Calculated properties

Be$_{3}$Pb$_{3}$S$_{2}$Se$_{4}$ (space group No. 8) (-1.5% uniaxial strain along [010]) was studied in r2SCAN meta-GGA, where its onset energy of strong light absorption (abs. coeff. 10/μm) equals 2.435 eV, its R(589 nm) equals 28.84 %, its refractive index at 589 nm equals 3.264, its extinction coefficient κ (λ = 589 nm) equals 0.405, its refractive index at 193 nm equals 1.820 and its extinction coefficient κ (λ = 193 nm) equals 1.935. HgIn$_{4}$Pd (space group No. 123) was studied in r2SCAN meta-GGA, where its average volume per atom equals 24.3 A^3/atom. Within LAK, Mo$_{2}$Pt$_{2}$W (space group No. 107) is found to have a DOS within ~0.2 eV of E$_{F}$ of 0.519 states/eV per atom. ordered In$_{0.25}$Al$_{0.75}$P (space group No. 38) (on the lattice of GaAl3P4) was studied in MVS, where its electron effective mass equals 0.32 m0. Within r2SCAN meta-GGA, Au$_{7}$Ta$_{5}$ (space group No. 12) is found to have a DOS within ~0.4 eV of E$_{F}$ of 0.647 states/eV per atom. CoMn (space group No. 62) was studied in MACE-MPA-0 (machine-learned potential), where its isotropic shear modulus μ (Hill approximation) equals 84.55 GPa, its E$_{Hill}$ equals 209.4 GPa, its ν (Hill average) equals 0.238, its polycrystalline longitudinal sound velocity equals 5.251 km/s, its v$_{t}$ (polycrystal) equals 3.078 km/s and its Debye temperature from elastic constants equals 462.6 K. C$_{2}$N$_{2}$O (space group No. 64) was studied in r2SCAN+D4, where its electron effective mass equals 0.98 m0. cubic perovskite rubidium manganese trichloride was studied in DFT (PBEsol), where its bulk modulus B equals 38 GPa. Within HSE06 hybrid DFT, GeNi$_{3}$Si$_{2}$Ti$_{3}$ (space group No. 174) (remark: doubtful: it includes the strain energy of another functional's geometry) is found to have a ΔH$_{f}$ of -0.79 eV per atom. S$_{5}$TaV (space group No. 2) was studied in DFT (PBEsol), where its average volume per atom equals 18.3 A^3/atom. Within DFT (PBEsol), FeIn$_{5}$Ru$_{4}$ (space group No. 123) is found to have an average volume per atom of 16.1 A^3/atom. CsTmS2 (space group R-3m) was studied in r2SCANh, where its maximum atom-resolved spin moment equals 1.922 μ_B. Within WC, CuGa$_{2}$Pd (space group No. 123) is found to have a DOS within ~0.2 eV of E$_{F}$ of 0.302 states/eV per atom and a mean Fermi speed of 8.376 10⁵ m/s. Within DFT (PBEsol), ordered Zn$_{0.5}$Cd$_{0.5}$Se$_{0.25}$Te$_{0.75}$ (space group No. 38) is found to have an onset energy of strong light absorption (abs. coeff. 10/μm) of 2.163 eV, a R(589 nm) of 31.40 %, a refractive index at 589 nm of 3.495, an extinction coefficient κ (λ = 589 nm) of 0.417, a refractive index at 193 nm of 1.395 and an extinction coefficient κ (λ = 193 nm) of 2.365. Within SevenNet-l3i5 (machine-learned potential), WCrSi4C6 (space group P3m1) (+2.4% biaxial strain in the (0001) plane, other dimensions held) is found to have an energy difference ΔE with respect to the unstrained lattice of 17.55 meV/atom and an average in-plane stress (σ$_{xx}$ + σ$_{yy}$)/2 (tensile > 0) of 10.04 GPa. copper(I) telluride (Cu$_{2}$Te) (space group No. 63) was studied in HSE06+D3(BJ) (remark: doubtful: it relaxed to a cell whose proportions differ from the given one's by over 8%), where its average volume per atom equals 18.4 A^3/atom. Within r2SCAN meta-GGA, MnO$_{3}$Zn$_{2}$ (space group No. 164) is found to have a ΔH$_{f}$ of -1.67 eV per atom. Within r2SCAN+D3(BJ), ordered Bi$_{2}$S$_{1.5}$Te$_{1.5}$ (space group No. 8) (+3% biaxial strain in the (0001) plane) is found to have a calculated smallest direct gap of 0.400 eV. Experiment gives unstrained Bi2S1.5Te1.5 (alloy, R-3m) a band gap of 0.2 eV (ARPES at 10-80 K). Within PET-OMat-S (machine-learned potential), ZnMg5Se4Te2 (space group P3m1) is found to have an isotropic shear modulus μ (Hill approximation) of 14.48 GPa, an E$_{Hill}$ of 38.84 GPa, an elastic stiffness c11 of 60.84 GPa, an elastic stiffness c12 of 32.57 GPa, an elastic stiffness c13 of 27.59 GPa and an elastic stiffness c33 of 70.39 GPa. Ag$_{6}$NbS$_{8}$Sb (space group No. 115) was studied in HSE06 hybrid DFT, where its calculated smallest direct gap equals 2.751 eV. Within HSE06 hybrid DFT, MgZn3Se4 (space group P-43m) (on the lattice of MgZn3Po4) is found to have a calculated VBM–CBM gap of 1.27 eV. Within DFT (PBEsol), F$_{6}$Mg$_{2}$Sn (space group No. 189) (+0.5% uniaxial strain along [0001]) is found to have an energy difference ΔE with respect to the unstrained lattice of 0.012 meV/atom and a σ (uniaxial, tension positive) of 0.408 GPa. Within HSE06 hybrid DFT, Cu$_{3}$Se$_{2}$ (space group No. 155) (at 12 GPa) is found to have an average volume per atom of 15.1 A^3/atom. When Cu3Se2 (P-421m) at ambient pressure is measured, the volume is 17.54 Å³/atom (diffraction). A sheet of ordered SnSe$_{0.75}$Te$_{0.25}$ was studied in SCAN+rVV10, where its m$_{h}$* (harmonic average over directions) equals 0.177 m0. Co$_{3}$Fe$_{4}$ (space group No. 139) was studied in PBEsol+DMFT, where its maximum PM-phase persistent d-shell moment equals 2.266 μ_B and its instantaneous d-shell moment (maximum over sites) equals 2.589 μ_B. RuSiZr (space group No. 62) was studied in MACE-MPA-0 (machine-learned potential), where its average volume per atom equals 16.5 A^3/atom. In experiments on RuSiZr (P-62m), the volume is 15.78 Å³/atom (diffraction). Within r2SCAN meta-GGA, Ti4CuTe8 (space group F-43m) is found to have a ΔH$_{f}$ of -0.74 eV per atom. Within r2SCAN+D3(BJ), C$_{6}$F$_{8}$O$_{4}$ (space group No. 2) (+3% uniaxial strain along [100], other dimensions held) (remark: doubtful) is found to have an electron effective mass of 5.92 m0. Co$_{2}$Hf$_{3}$Ru$_{2}$Si$_{5}$ (space group No. 25) (on the lattice of Hf3Co2Ni2Si5) was studied in r2SCAN meta-GGA, where its DOS within ~0.4 eV of E$_{F}$ equals 0.412 states/eV per atom. BaCd$_{2}$K$_{2}$S$_{4}$ (space group No. 12) was studied in HSE06 hybrid DFT, where its calculated smallest direct gap equals 2.824 eV. Within DFT (PBEsol), ordered Sr$_{0.5}$Ca$_{0.5}$AgAs$_{0.5}$P$_{0.5}$ (space group No. 164) (+1.5% biaxial strain in the (0001) plane) is found to have an average volume per atom of 22.5 A^3/atom. Within HSE06+D3, C$_{20}$H$_{8}$S$_{2}$ (space group No. 14) is found to have a cell parameter a of 9.641 Å, a lattice constant b of 4.440 Å, a unit-cell edge length c of 17.00 Å, a ρ of 1.583 g/cm3, a mean NN distance of 1.248 Å and a β angle of the conventional unit cell of 115.7 °. Experiment gives it a = 9.659, b = 4.373 Å (single crystal, 173 K, single-crystal X-ray diffraction, on the paper's own axes).